Calculated properties

According to PET-OMat-S (machine-learned potential), YGaN2 (P3m1) (-0.75% biaxial strain in the (11-20) plane) has an average volume per atom of 15.0 Å³ per atom.
At the PET-OMAD-S (machine-learned potential) level, half-Heusler ScPdSb (F4̄3m) shows a longitudinal sound speed in the polycrystalline material of 4.687 km s⁻¹, a vt (polycrystal) of 2.462 km s⁻¹ and an elastic Debye temperature θD of 298.2 K.
According to PET-MAD-S 1.6 (machine-learned potential), trigonal Pd₂AuCuSn (P3m1) has a G_VRH of 11.80 GPa, an E_Hill of 34.28 GPa, a C11 of 152.2 GPa, a C12 of 118.8 GPa, a C13 of 79.11 GPa and a C33 of 215.5 GPa.
According to PBEsol, Ti₂InC MAX phase has a basal-plane ρe-ph at room temperature of 8.547 uOhm cm, a c-axis resistivity due to electron-phonon scattering at room temperature of 38.49 uOhm cm, an EPC constant λ of 0.127 and an electron mean free path (EMFP) at room temperature of 18.71 nm. Experiment gives it a resistivity of 20 μΩ cm (300 K) and a resistivity of 20 μΩ cm (polycrystal, 295 K).
At the GW (G0W0 from PBE) level, B3 BeSe (+1.2% uniaxial strain along [110]) shows a calculated bandgap energy of 3.65 eV. Experimentally, unstrained BeSe (adamantine, F-43m) has a band gap of 4.3 eV (300 K).
At the PET-OMat-S (machine-learned potential) level, hexagonal TaMoN₂ (P6̄m2) shows a formation enthalpy of -0.77 eV atom⁻¹.
According to PET-OMat-S (machine-learned potential), trigonal AgCuSb₂ (P3̄m1) has a C44 of 19.81 GPa, a Poisson's ratio (Voigt–Reuss–Hill average) of 0.377, a longitudinal sound speed in the polycrystalline material of 3.303 km s⁻¹, a vt (polycrystal) of 1.470 km s⁻¹ and an elastic Debye temperature θD of 175.8 K.
At the PBEsol level, orthorhombic Si₂CSn (Fmm2) shows a G_VRH of 52.24 GPa, an E_Hill of 133.4 GPa, a Poisson's ratio (Voigt–Reuss–Hill average) of 0.277, a longitudinal sound speed in the polycrystalline material of 6.359 km s⁻¹, a vt (polycrystal) of 3.534 km s⁻¹ and an elastic Debye temperature θD of 442.7 K.
At the LDA level, trigonal Cu₂Al₃ (P3̄m1) shows a D(E) averaged from about 0.2 eV below to about 0.2 eV above EF of 0.239 states/eV per atom.
According to PBEsol, rhombohedral MgLu (R3̄m) has a lattice constant a of 5.196 Å, a lattice constant c of 6.382 Å, a density of 6.652 g cm⁻³, a nearest-neighbor distance averaged over all atoms of 3.183 Å and a mean interatomic distance between lutetium and its 8 nearest neighbouring atoms of 3.185 Å.
At the r2SCAN level, tetragonal NbCo₂Ga (P4/mmm) shows a D(E) averaged from about 0.2 eV below to about 0.2 eV above EF of 0.641 states/eV per atom and a mean carrier speed at the Fermi energy of 4.275 10⁵ m/s.
According to PBEsol, zinc-blende InP (F4̄3m) has an average volume per atom of 25.3 Å³ per atom. Experimentally, InP (F-43m) has a volume of 25.27 Å³/atom (diffraction).
According to GFN1-xTB (tight binding), ε-Ti₂N (+1.6% uniaxial strain along [110]) has an average volume per atom of 12.3 Å³ per atom. Experiment gives unstrained Ti2N (P42/mnm) a volume of 12.37 Å³/atom (diffraction).
According to r2SCAN+rVV10, 2H-AlN (-2% biaxial strain in the (0001) plane) has a hole eff. mass (directional harmonic avg.) of 0.912 m0, an E(ε) − E(0) of 13.68 meV atom⁻¹ and a mean biaxial stress (tension positive) of -10.72 GPa.
According to r2SCAN, CuAu-ordered Al₀.₅Ga₀.₅As has an average volume per atom of 22.9 Å³ per atom.
At the PET-OMAD-S (machine-learned potential) level, hexagonal W₂AlN (P6₃/mmc) shows a C44 of 94.89 GPa, a Poisson's ratio (Voigt–Reuss–Hill average) of 0.330, a longitudinal sound speed in the polycrystalline material of 5.283 km s⁻¹, a vt (polycrystal) of 2.660 km s⁻¹ and an elastic Debye temperature θD of 381.3 K.